crystal, space group, lab value, functional, remark, result
Mo3Sb4Te3, Im-3m, -, r2SCAN+rVV10, -, largest site-resolved magnetic moment 0.30 μ_B; net magnetization 0.05 T; absolute spin polarisation at the Fermi level 73 %; FM stabilisation energy against the most favourable competing order 11 meV per magnetic atom
Lu3Y4Pd4, I4/mmm, -, r2SCAN meta-GGA, the magnetic order is undecided, largest site-resolved magnetic moment 0.25 μ_B; net magnetization 0.00 T; absolute spin polarisation at the Fermi level 0.00 %; FM stabilisation energy against the most favourable competing order -2 meV per magnetic atom
HfMnSi, Pnma, -, r2SCAN meta-GGA, -, largest site-resolved magnetic moment 3.05 μ_B; net magnetization 0.00 T; absolute spin polarisation at the Fermi level 0.00 %; FM stabilisation energy against the most favourable competing order -64 meV per magnetic atom
TbNi2Si3, I4/mmm, -, r2SCAN meta-GGA, 4f moments left out; the magnetic order is undecided, largest site-resolved magnetic moment 0.40 μ_B; net magnetization 0.05 T; absolute spin polarisation at the Fermi level 10 %; FM stabilisation energy against the most favourable competing order 0.0 meV per magnetic atom
BiNiSe, Pmn21, -, r2SCAN+rVV10, -, largest site-resolved magnetic moment 0.32 μ_B; net magnetization 0.07 T; absolute spin polarisation at the Fermi level 11 %; FM stabilisation energy against the most favourable competing order 5 meV per magnetic atom
Ni7MnO8, Fm-3m, -, r2SCAN+U, -, largest site-resolved magnetic moment 4.17 μ_B; net magnetization 0.23 T; FM stabilisation energy against the most favourable competing order -100 meV per magnetic atom
Mn7Ni2Al7, Pmm2, -, r2SCAN meta-GGA, the magnetic order is undecided, largest site-resolved magnetic moment 3.58 μ_B; net magnetization 0.81 T; absolute spin polarisation at the Fermi level 26 %; FM stabilisation energy against the most favourable competing order -13 meV per magnetic atom
Mg2CoGa2, I4/mmm, -, r2SCAN meta-GGA, -, largest site-resolved magnetic moment 1.06 μ_B; net magnetization 0.15 T; absolute spin polarisation at the Fermi level 2 %; FM stabilisation energy against the most favourable competing order 15 meV per magnetic atom
Cr3Ru2Ge2, P4/mmm, -, r2SCAN meta-GGA, the magnetic order is undecided, largest site-resolved magnetic moment 2.59 μ_B; net magnetization 0.27 T; absolute spin polarisation at the Fermi level 71 %; FM stabilisation energy against the most favourable competing order -200 meV per magnetic atom
tetragonal EuTiO3, -, "saturation moment per atom 1.386 μB (powder, in a saturating field, 1.3 K, saturation magnetisation above 1.4 T)", r2SCAN meta-GGA, -, largest site-resolved magnetic moment 6.59 μ_B; net magnetization 0.00 T; FM stabilisation energy against the most favourable competing order -5 meV per magnetic atom
Fe2RhO3(BO3), Pm, -, r2SCAN+U, -, largest site-resolved magnetic moment 3.82 μ_B; net magnetization 0.00 T; FM stabilisation energy against the most favourable competing order -161 meV per magnetic atom
Cu3O4, C2/m, -, r2SCAN+U+rVV10, the magnetic order is undecided, largest site-resolved magnetic moment 0.38 μ_B; net magnetization 0.16 T; absolute spin polarisation at the Fermi level 100 %; FM stabilisation energy against the most favourable competing order 0.0 meV per magnetic atom
ThTaMoO6, P21/c, -, r2SCAN+U+rVV10, -, largest site-resolved magnetic moment 1.66 μ_B; net magnetization 0.00 T; FM stabilisation energy against the most favourable competing order -3.7 meV per magnetic atom
FeSiN2, Cc, -, r2SCAN meta-GGA, -, largest site-resolved magnetic moment 3.21 μ_B; net magnetization 0.00 T; FM stabilisation energy against the most favourable competing order -68 meV per magnetic atom
Hf5Zr3N2, Ibam, -, r2SCAN meta-GGA, the magnetic order is undecided, largest site-resolved magnetic moment 0.02 μ_B; net magnetization 0.02 T; absolute spin polarisation at the Fermi level 1 %
MgCd2MnTe4, I-4, -, r2SCAN meta-GGA, -, largest site-resolved magnetic moment 4.41 μ_B; net magnetization 0.00 T; FM stabilisation energy against the most favourable competing order -6 meV per magnetic atom
Ag6BiO8(CO3), Cc, -, r2SCAN meta-GGA, the magnetic order is undecided, largest site-resolved magnetic moment 0.11 μ_B; net magnetization 0.03 T; absolute spin polarisation at the Fermi level 13 %; FM stabilisation energy against the most favourable competing order 12 meV per magnetic atom
Co2Mn3O9, P-1, -, r2SCAN+U, -, largest site-resolved magnetic moment 2.58 μ_B; net magnetization 0.00 T; FM stabilisation energy against the most favourable competing order -19 meV per magnetic atom
CaCoGe, P4/nmm, -, r2SCAN meta-GGA, -, largest site-resolved magnetic moment 1.30 μ_B; net magnetization 0.00 T; absolute spin polarisation at the Fermi level 0.00 %; FM stabilisation energy against the most favourable competing order -52.4 meV per magnetic atom
NaLiLa4Co2O12, R-3, -, r2SCAN meta-GGA, -, largest site-resolved magnetic moment 1.43 μ_B; net magnetization 0.20 T; FM stabilisation energy against the most favourable competing order 7 meV per magnetic atom
Ti6NiPd, P4mm, -, r2SCAN meta-GGA, -, largest site-resolved magnetic moment 0.53 μ_B; net magnetization 0.00 T; absolute spin polarisation at the Fermi level 0.00 %; FM stabilisation energy against the most favourable competing order -8 meV per magnetic atom
Co3O4, Fd-3m, "ordered moment 3.02 μB (normal spinel, for Co)", r2SCAN+U, -, largest site-resolved magnetic moment 2.45 μ_B; net magnetization 0.00 T; FM stabilisation energy against the most favourable competing order -17 meV per magnetic atom
GdAg14Cd6InSn6Te14Se14, C2, -, r2SCAN+rVV10, the magnetic order is undecided, largest site-resolved magnetic moment 6.98 μ_B; net magnetization 0.05 T; FM stabilisation energy against the most favourable competing order 0.0 meV per magnetic atom
Sc3Mn18Sn19, P6/mmm, -, r2SCAN meta-GGA, the magnetic order is undecided, largest site-resolved magnetic moment 3.95 μ_B; net magnetization 0.00 T; absolute spin polarisation at the Fermi level 0.00 %; FM stabilisation energy against the most favourable competing order -1 meV per magnetic atom
Na2PaI6, Pnnm, -, r2SCAN+rVV10, the magnetic order is undecided, largest site-resolved magnetic moment 1.04 μ_B; net magnetization 0.03 T; FM stabilisation energy against the most favourable competing order 0.0 meV per magnetic atom
K3Sr5Ge4Ta4O24, P-43m, -, r2SCAN meta-GGA, the magnetic order is undecided, largest site-resolved magnetic moment 0.10 μ_B; net magnetization 0.02 T; absolute spin polarisation at the Fermi level 75 %
Sc6Hf2N7, P3m1, -, r2SCAN meta-GGA, the magnetic order is undecided, largest site-resolved magnetic moment 0.15 μ_B; net magnetization 0.04 T; absolute spin polarisation at the Fermi level 19 %
CsRbGd2O4, P-6m2, -, r2SCAN meta-GGA, -, largest site-resolved magnetic moment 6.87 μ_B; net magnetization 0.00 T; FM stabilisation energy against the most favourable competing order -4 meV per magnetic atom
Ba7Cu2Bi, P3m1, -, r2SCAN+rVV10, -, largest site-resolved magnetic moment 0.09 μ_B; net magnetization 0.02 T; absolute spin polarisation at the Fermi level 63 %
Al4Mo2O9, P-3c1, -, r2SCAN+U, -, largest site-resolved magnetic moment 1.60 μ_B; net magnetization 0.00 T; FM stabilisation energy against the most favourable competing order -580 meV per magnetic atom
Cr2P, P21/m, -, r2SCAN meta-GGA, -, largest site-resolved magnetic moment 2.11 μ_B; net magnetization 0.00 T; absolute spin polarisation at the Fermi level 0.00 %; FM stabilisation energy against the most favourable competing order -139 meV per magnetic atom
Mn2FePt5, P4/mmm, -, r2SCAN meta-GGA, -, largest site-resolved magnetic moment 4.12 μ_B; net magnetization 0.48 T; absolute spin polarisation at the Fermi level 1 %; FM stabilisation energy against the most favourable competing order -79 meV per magnetic atom